CaCuV₄O₁₂ (space group P-1, No. 2), -0.75% biaxial strain in the (001) plane | DFT-LDA | net magnetization 0.00 Bohr magnetons per atom
HfTaSi₂ (space group P4/mmm, No. 123) | r²SCAN+rVV10 | formation energy per atom -0.32 eV atom⁻¹
tetragonal LiInO₂, +2.4% biaxial strain in the (001) plane, other dimensions held | HSE06@PBE | calculated band gap Eg 2.97 eV [observed: unstrained LiInO2 (tetragonal, I41/amd): band gap 4.0 eV (powder, UV-vis diffuse reflectance)]
NaLiS2 (space group P63/mmc), +2.25% biaxial strain in the (0001) plane | DFT (PBE) | calculated Eg (direct) 1.032 eV
PdCrO2 (space group C2/m), +3% uniaxial strain along [010] | DFT-LDA | longest Cr bond length in the first coordination shell 1.946 Å | strain averaged over the two transverse directions -0.732 %
BaCaTi₂O₆ (space group P4/mmm, No. 123), +0.5% biaxial strain in the (001) plane | DFT (PBEsol) (remark: doubtful) | harmonic average of the effective mass of holes over crystal directions 1.177 mₑ
Cd5Zn3S7Se (space group P3m1) | Stillinger-Weber (force field) | mean atomic volume 23.1 Å^3/atom
RuAgO₃ (space group Fd-3m, No. 227) | DFT-LDA | electronic density of states near the Fermi level (within about 0.4 eV) 0.767 states/eV per atom